* TaV4WC6 (P-6, #174), under biaxial strain of -0.8% in the (0001) plane: r2SCAN+rVV10 density of states within about 0.4 eV of the Fermi level 0.822 states/eV per atom
* alpha-AgF2: DFT-LDA density of states within about 0.4 eV of the Fermi level 0.594 states/eV per atom
* PdSe2 (Pa-3, #205): DFT (PBEsol) density of states within about 0.4 eV of the Fermi level 0.555 states/eV per atom
* AuMnSb (I-4m2, #119): DFT (PBE) density of states within about 0.4 eV of the Fermi level 0.286 states/eV per atom, largest spin moment on one atom 4.110 μB [expt.: AuMnSb (F-43m): ordered moment 4.2 μB (for Mn)]